First-principles data

2H-CuGaO₂ in #194 / PBEsol (remark: without LO-TO splitting) / highest-frequency Γ mode without LO–TO splitting: 749 1/cm [experiment: CuGaO2 (rhombohedral delafossite, R-3m): highest zone-centre phonon = 729 cm⁻¹ (Raman spectroscopy)]
Hf₃V₂Ga₃ in #193 / PBE / magnetic moment: 0.01 μB per atom